| Formula | Space group | System | Functional | Remark | Result | measured |
|---|---|---|---|---|---|---|
| Ti3P-type Nb3Si | P42/n | - | r2SCAN meta-GGA | - | bulk modulus 190 GPa | - |
| SrLaBiTe | P4/mmm | temperature: 300, mass of: Sr, mass: 137.0 | Boltzmann equation in the hybrid HSE06, with Sr's mass set to 137 | - | share of the lattice thermal conductivity that is tunnelling between modes at 300 K by the Boltzmann equation in HSE06, with one element's mass changed 0.83 %; share of the heat-carrying phonons' scattering that is by four-phonon collisions at 300 K by the Boltzmann equation in HSE06, with one element's mass changed 16.6 %; free path beyond which half of the heat is carried at 300 K by the Boltzmann equation in HSE06, with one element's mass changed 32.5 nm; lattice thermal conductivity along a at 300 K by the Boltzmann equation in HSE06, with one element's mass changed 8.22 W/(m K); lattice thermal conductivity along b at 300 K by the Boltzmann equation in HSE06, with one element's mass changed 8.22 W/(m K); lattice thermal conductivity along c at 300 K by the Boltzmann equation in HSE06, with one element's mass changed 8.22 W/(m K) | - |
| Ga2Al4O9 | P-3c1, trigonal | - | r2SCAN meta-GGA | - | calculated band gap 5.6 eV | - |
| Mg3NbN3F | Pmmm, orthorhombic | - | r2SCAN meta-GGA | - | largest atomic moment 0.23 μB; magnetisation 0.00 T; size of the spin polarisation at Fermi level 0.00 %; lead of parallel spins over the best other order -6 meV per magnetic atom | - |
| MnCo2Ga4(111) | P4/mmm, tetragonal | - | r2SCAN meta-GGA | - | surface energy 1.5 J/m2 | - |
| ordered Dy2MgHf0.5Zr0.5O6 | P-1, triclinic | - | HSE06 hybrid DFT | 4f levels left out | calculated band gap 6.2 eV | - |
| antifluorite Be2B | Fm-3m | - | r2SCAN meta-GGA | - | density 2.01 g/cm³; energy above competing phases 106 meV/atom; cohesive energy 4.54 eV/atom; states at Fermi level 0.24 per eV per atom | density 1.89 g/cm³ (theoretical density) |
| Ga2SnBi2 | I4/mmm | - | r²SCAN+rVV10 | - | spin polarisation of the current, negative for the minority spin 0.00 %; root-mean-square Fermi velocity 11.56 10⁵ m/s; lowest plasma frequency of any direction 7.07 eV; resistivity times mean free path 10.2 10⁻¹⁶ Ω m²; resistivity times mean free path, along the best axis 9.5 10⁻¹⁶ Ω m²; resistivity times mean free path, along the worst axis 12.2 10⁻¹⁶ Ω m² | - |
| TaNiGa | F-43m | element: Ni | r²SCAN, harmonic | - | lowest optical phonon at Γ (negative if imaginary) by r2SCAN 203 cm⁻¹; highest phonon at Γ without the LO shift by r2SCAN 274 cm⁻¹; lowest phonon among the waves that double the cell (negative if imaginary) by r2SCAN 113 cm⁻¹; most imaginary phonon (negative, or 0 if there is none) by r2SCAN 0 cm⁻¹; top of the phonon spectrum by r2SCAN 305 cm⁻¹; mean phonon frequency by r2SCAN 196 cm⁻¹ | - |
| Sr2PH(102) | P2_1/c, monoclinic | - | r²SCAN+rVV10 | - | ionization energy 3.3 eV | - |
| Ti8C4Bi | C2/m | - | r2SCAN meta-GGA | - | shear modulus 78 GPa; Young's modulus 200 GPa | - |
| LaPd4Au7Hg | Imm2, orthorhombic | - | r2SCAN meta-GGA | - | net moment 0.0 μB/atom | - |
| MnGeO4 | Pmmm, orthorhombic | - | r2SCAN meta-GGA | - | bulk modulus 255 GPa | - |
| ordered K0.5Na0.5ZnAs | P-3m1, trigonal | - | r²SCAN+rVV10 | - | bulk modulus 39 GPa | - |
| Tl2PdAs4Se6S2(001) | P-1, triclinic | - | r²SCAN+rVV10 | - | surface energy 0.2 J/m2 | - |
| Rb6MnInO6 | P2_1, monoclinic | - | r²SCAN+U | - | density 4.33 g/cm³; energy above competing phases 15 meV/atom | - |
| cadmium diphosphide | I4_122, tetragonal | - | G0W0 with spin-orbit coupling | - | calculated band gap 1.5 eV | CdP2 (P43212): band gap 2.06 eV (single crystal, 300 K) |
| NdCr19O48 | R3, rhombohedral | - | r²SCAN+U | 4f levels left out | calculated least direct gap 1.73 eV | - |
| MgSb3Te2 | P-3m1, trigonal | - | r²SCAN+rVV10 | - | net moment 0.0 μB/atom | - |
| ordered Ge0.9Si0.1 | I-4m2, tetragonal | temperature: 300 | r2SCAN meta-GGA | - | lattice thermal conductivity along c at 300 K by the Boltzmann equation in r2SCAN 29.37 W/(m K) | - |
| Dy2MgTiO6 | Pm | (100) surface | r2SCAN meta-GGA | may be polar | surface energy 0.9 J/m2 | - |
| CuIn8O8 | Fm-3m | (111) surface | r2SCAN meta-GGA | - | surface energy 0.6 J/m2 | - |
| Sc3ZrN3 | Cm, monoclinic | spin-orbit: if heavy | r2SCAN meta-GGA | - | logarithmic mean energy of the phonons that couple 38.0 meV; product of λ and the phonons' mean square energy in r2SCAN, with any correction for spin-orbit coupling 631 meV² | - |
| IrPS | Pca2_1, orthorhombic | temperature: 300 | Boltzmann equation in r²SCAN | - | mean lattice thermal conductivity in r2SCAN at 300 K 50.4 W/(m K); lattice thermal conductivity in its worst direction at 300 K by the Boltzmann equation in r2SCAN 45.07 W/(m K); ratio of the best direction's lattice thermal conductivity to the worst's at 300 K by the Boltzmann equation in r2SCAN 1.19; mean width of the phonons, as a share of their frequency, at 300 K by the Boltzmann equation in r2SCAN 0.21 %; share of the lattice thermal conductivity that is tunnelling between modes at 300 K by the Boltzmann equation in r2SCAN 0.13 % | - |